Calculated properties

Cs3H2F (space group No. 164)
functional: DFT (r2SCAN)
static dielectric constant: 9

Pb2O3 (space group No. 14)
functional: DFT (r2SCAN)
static dielectric constant: 26
experiment: static permittivity = 15 (powder, 300 K, dielectric measurement)